Simulation summary

| compound | space group | case | method | result | experimental value |
|---|---|---|---|---|---|
| double perovskite strontium magnesium tungstate | No. 87 | - | PBE | lattice constant a 5.627 Å; lattice constant c 8.052 Å; density 6.245 g/cm³; mean distance to the nearest neighbour 2.092 Å; shortest distance from O to its first shell of neighbours 1.939 Å; longest distance from O to its first shell of neighbours 2.086 Å | a = 5.585, c = 7.946 Å (powder X-ray diffraction) |
| Cl6 Ir1 Ni1 | No. 5 | under uniaxial strain of -3% in the [100] direction | PBE+D3(BJ) | lattice constant a 5.787 Å; lattice constant b 10.44 Å; lattice constant c 5.916 Å; density 4.532 g/cm³; mean distance to the nearest neighbour 2.321 Å; shortest distance from Cl to its first shell of neighbours 2.312 Å | - |